Simulation summary

When LiTiReAs (lithium titanium rhenium arsenide) (space group F-43m, cubic) is calculated with DFT-r2SCAN, the V/N is 14 Å^3/atom. We ran r2SCAN+U on LiV2O4 (space group Imma) and found that its V/N is 10 Å^3/atom. When LiV2O4 (Fd-3m) is measured, the volume is 10.00 Å³/atom (295 K, diffraction). We ran r2SCAN+rVV10 on CsBaBi intermetallic (space group P-62m, hexagonal) and found that its V/N is 48 Å^3/atom. We ran DFT-r2SCAN on Ba2SrY4O9 (barium strontium yttrium oxide) (space group R3, rhombohedral) and found that its V/N is 17 Å^3/atom. We ran DFT-r2SCAN on Sr4Hg5O8I2 (space group C2/m, monoclinic) and found that its V/N is 22 Å^3/atom. We ran r2SCAN+U on MnF2 (manganese fluoride) (space group Pnma, orthorhombic) and found that its V/N is 12 Å^3/atom. Experimentally, MnF2 (P42/mnm) has a volume of 13.10 Å³/atom (diffraction). We ran r2SCAN+rVV10 on CaSnBr4 (calcium tin bromide) (space group Pmc21, orthorhombic) and found that its V/N is 29 Å^3/atom. We ran DFT-HSE06 on CsSrF3 (cesium strontium fluoride) (space group Pm-3m, cubic) and found that its V/N is 22 Å^3/atom. We ran DFT-r2SCAN on Mn3Co8Si5 (manganese cobalt silicide) (space group Pm-3m, cubic) and found that its V/N is 11 Å^3/atom. We ran r2SCAN+rVV10 on BaSbO2(OH)3 (space group C2/m, monoclinic) and found that its V/N is 11 Å^3/atom. We ran r2SCAN+rVV10 on BaCrSe3 (space group P63/mmc) and found that its V/N is 25 Å^3/atom. We ran DFT-r2SCAN on LaPt2Al3 (space group Cmcm) and found that its V/N is 19 Å^3/atom. When Ag3Au5S4 (silver gold sulfide) (space group P-1, triclinic) is calculated with r2SCAN+rVV10, the V/N is 22 Å^3/atom. We ran DFT-r2SCAN on SrCuSF (space group P4/nmm, tetragonal) and found that its V/N is 17 Å^3/atom. As measured, SrCuSF (P4/nmm) has a volume of 16.94 Å³/atom (diffraction). We ran DFT-r2SCAN on LiSmO2 (lithium samarium oxide) (space group Pnma, orthorhombic) and found that its V/N is 13 Å^3/atom. When S2O3Br3 (space group C2, monoclinic) is calculated with r2SCAN+D4, the V/N is 25 Å^3/atom.